First-principles data

Hf2N4WZr (Cmmm, No. 65) by PET-OMat-S (machine-learned potential) → atomic volume 11.4 Å³ per atom
NaMgSb (P4/nmm) by DFT-PBE → atomic volume 27.8 Å³ per atom; vs experimental value: volume = 27.57 Å³/atom (diffraction)
HfS8Sn3 (I-42m, No. 121) by PET-OMat-S (machine-learned potential) → atomic volume 22.2 Å³ per atom
dicalcium silicide (P6_3/mmc, No. 194) by DFT-PBE → atomic volume 26.2 Å³ per atom
matlockite-type bismuth chloride oxide, at 4 GPa by PET-OMat-S+D3(BJ) (machine-learned potential) → atomic volume 17.5 Å³ per atom; vs experimental value: BiOCl (P4/nmm) at ambient pressure: volume = 18.59 Å³/atom (diffraction)
GeN8Si5 (Pm, No. 6), +1.2% uniaxial strain along [010] by GFN1-xTB (tight binding) → atomic volume 11.6 Å³ per atom
PtSi2Zr (Pmc2_1, No. 26) by rSCAN → atomic volume 16.6 Å³ per atom
silicon dioxide (P1, No. 1), -1% biaxial strain in the (001) plane by Tersoff (force field) → atomic volume 18.5 Å³ per atom; vs experimental value: unstrained SiO2 (P1): volume = 14.74 Å³/atom (diffraction)
4H-SiC (P63mc) by DFT-PBEsol → atomic volume 10.3 Å³ per atom; vs experimental value: SiC (R3m): volume = 10.34 Å³/atom (diffraction)
O8SiZr3 (P4/mmm, No. 123) by DFT (LDA) → atomic volume 10.0 Å³ per atom
AsGaInP (R3m, No. 160), +0.75% uniaxial strain along [0001] by PET-OMat-S (machine-learned potential) → atomic volume 25.3 Å³ per atom
PSbSiZn (R3m, No. 160) by DFT-PBE → atomic volume 23.8 Å³ per atom
ReO3-type tungsten(VI) oxide by WC → atomic volume 13.8 Å³ per atom; vs experimental value: WO3 (P21/c): volume = 13.24 Å³/atom (diffraction)
KNa3Ga6 (I4mm), at 3 GPa by PET-OMat-S (machine-learned potential) → atomic volume 23.2 Å³ per atom
Mg3O8Zn5 (Pm, No. 6), +2% uniaxial strain along [001] by PET-OMAD-S+D3(BJ) (machine-learned potential) → atomic volume 11.7 Å³ per atom
Hg3Sn2Se2Te3 (I4mm), at 2 GPa by DFT-r2SCAN → atomic volume 27.0 Å³ per atom